Simulation summary

tetragonal Ta<sub>2</sub>Mn<sub>3</sub>Al [P4/mmm], -3.6% biaxial strain in the (110) plane, other dimensions held; GGA-PBEsol; mean nearest-neighbour distance 2.488 angstrom; minimum first-shell distance around Ta 2.509 angstrom; longest Ta–X distance (X = first-shell neighbor) 2.980 angstrom
tetragonal Cs<sub>2</sub>TeCl<sub>4</sub>Br<sub>2</sub> [I4/mmm]; PET-OMAD-S (machine-learned potential); elastic stiffness coefficient c<sub>44</sub> 6.69 GPa; Voigt-Reuss-Hill Poisson ratio ν<sub>VRH</sub> 0.258; aggregate compressional wave velocity V<sub>P</sub> 2.139 km s⁻¹; shear sound speed (polycrystalline) 1.221 km s⁻¹; Debye characteristic temperature from elastic data 125.9 K
monoclinic ordered Mn<sub>8</sub>Sn<sub>0.5</sub>Ge<sub>0.5</sub> [C2/m]; HSEsol; atomic volume 10.7 Å³/atom
ScCr4C4 [I4/m], +1% uniaxial strain along [110]; SCAN+rVV10; N(E) within ~0.2 eV of E<sub>F</sub> 0.726 states/eV per atom
monoclinic La<sub>5</sub>Ga<sub>4</sub> [C2/m], on the lattice of La5Si4; HISS; N(E) within ~0.2 eV of E<sub>F</sub> 0.600 states/eV per atom
MnCu5As [P4/mmm], at 10 GPa; GGA-PBEsol; theoretical VBM–CBM gap 0.00 eV
trigonal Mn<sub>6</sub>CN<sub>2</sub> [P-31m], at 10 GPa; r²SCAN; theoretical VBM–CBM gap 0.00 eV
rhombohedral SnSb<sub>3</sub> [R-3m], -1% uniaxial strain along [11-20]; r²SCAN; atomic volume 30.6 Å³/atom
HgInGa4Se8 [P-42m], +1% biaxial strain in the (001) plane; r²SCAN; relative change in the (001) interplanar spacing -1.316 %
trigonal NiAgB<sub>2</sub>F<sub>8</sub> [P-3m1]; vdW-DF-C09; net spin moment 0.10 μ_B/atom
tetragonal Cu<sub>9</sub>In<sub>2</sub>Ge [I4/mmm], I4/mmm order with 67% unlike pairs; r²SCAN; volumetric mass density 9.062 g/cm3; mean nearest-neighbour distance 2.624 angstrom; cell length a 5.337 angstrom; unit-cell edge length c 22.49 angstrom
orthorhombic Pd<sub>2</sub>PtAuZn [Cmcm]; r²SCAN; enthalpy of formation -0.27 eV per atom
In5Ga3Bi8 [C2/m]; r²SCAN; enthalpy of formation 0.08 eV per atom
trigonal Co<sub>3</sub>PdNi<sub>2</sub> [P3m1]; N12 (remark: doubtful: it includes the strain energy of another functional's geometry); enthalpy of formation 0.08 eV per atom
trigonal Al<sub>5</sub>InP<sub>2</sub>As<sub>4</sub> [P3m1]; HSE; onset energy of strong light absorption (abs. coeff. 10/μm) 3.307 eV; optical reflectivity at a wavelength of 589 nm 26.79 %; optical constant n at 589 nm 3.146; k at 589 nm 0.012; optical constant n at 193 nm 1.814; k at 193 nm 2.990
cubic Mn<sub>4</sub>N [Pm-3m], -1.5% biaxial strain in the (110) plane; GGA-PBEsol (remark: doubtful); atomic volume 9.8 Å³/atom [experiment: unstrained Mn4N (Pm-3m): volume = 11.57 Å³/atom (diffraction)]
h-TiAl<sub>2</sub>; PBEsol+DMFT; highest long-lived on-site d-electron moment in the paramagnetic (PM) phase 0.131 Bohr magnetons; maximum instantaneous local moment of a d shell 1.649 Bohr magnetons; m*/m<sub>band</sub> 1.154
rhombohedral ordered Mg<sub>0.875</sub>Zn<sub>0.125</sub>O [R-3m]; LMBJ; m<sub>h</sub>* (harmonic average over directions) 2.012 m_e
tetragonal Cd<sub>2</sub>Zn<sub>2</sub>SeTe<sub>3</sub> [P-4m2]; GGA-PBEsol; incompressibility 48 GPa
IrCo3Ni [Imm2], -2% biaxial strain in the (010) plane; rVV10; N(E) within ~0.4 eV of E<sub>F</sub> 1.371 states/eV per atom; highest spin magnetic moment among all atomic sites 1.704 Bohr magnetons; strain energy 9.996 meV/atom; mean in-plane stress σ<sub>∥</sub> (positive = tensile) -6.982 GPa
monoclinic IrCu<sub>3</sub> [C2/m]; r²SCAN; N(E) within ~0.2 eV of E<sub>F</sub> 0.645 states/eV per atom; average electron speed at the Fermi level 4.074 10⁵ m/s
orthorhombic Mg<sub>2</sub>MoO<sub>5</sub> [Cmcm], at 15 GPa; TASK; theoretical smallest valence-to-conduction band gap at the same k-point 2.605 eV
tetragonal Sc<sub>2</sub>Zn [I4/mmm]; GGA-PBEsol; lowest Γ-point phonon frequency excluding acoustic modes (imaginary reported as negative) 161.2 cm⁻¹; optical reflectivity at a wavelength of 589 nm 51.02 %; optical constant n at 589 nm 2.539; k at 589 nm 2.865; optical constant n at 193 nm 1.456; k at 193 nm 2.132
hexagonal VNiGa [P6<sub>3</sub>/mmc]; HSE; enthalpy of formation -0.29 eV per atom
tetragonal MnNi<sub>5</sub>Al [P4/mmm]; PET-OMat-S (machine-learned potential) (remark: not the ground state); enthalpy of formation -0.09 eV per atom
tetragonal Zr<sub>3</sub>SiO<sub>8</sub> [I-42m]; HSE; enthalpy of formation -3.39 eV per atom
orthorhombic Li<sub>2</sub>AgP [Cmcm]; r²SCAN; theoretical smallest valence-to-conduction band gap at the same k-point 0.430 eV
orthorhombic BaPbSn<sub>2</sub>O<sub>6</sub> [Amm2], -1% biaxial strain in the (001) plane; r²SCAN; cell length a 4.087 angstrom; lattice parameter b 8.173 angstrom; unit-cell edge length c 8.282 angstrom; volumetric mass density 8.138 g/cm3; mean nearest-neighbour distance 2.169 angstrom; minimum first-shell distance around Ba 2.846 angstrom
monoclinic Hf<sub>2</sub>TiIrO<sub>8</sub> [C2/m], -4.5% biaxial strain in the (001) plane, other dimensions held; vdW-DF2; N(E) within ~0.4 eV of E<sub>F</sub> 0.353 states/eV per atom; near-E<sub>F</sub> spin polarization -36.40 %; highest spin magnetic moment among all atomic sites 0.577 Bohr magnetons
tetragonal Ru<sub>4</sub>Pd<sub>4</sub>Ni [I4/mmm], +3% uniaxial strain along [001], other dimensions held; GGA-PBEsol; optical reflectivity at a wavelength of 589 nm 76.63 %; optical constant n at 589 nm 2.618; k at 589 nm 5.633; optical constant n at 193 nm 0.730; k at 193 nm 2.024
cubic Sc<sub>2</sub>IrZn [Fm-3m]; DFT-LDA; theoretical VBM–CBM gap 0.00 eV
orthorhombic Ta<sub>3</sub>Al<sub>4</sub> [Immm]; RPA@r²SCAN; enthalpy of formation -0.20 eV per atom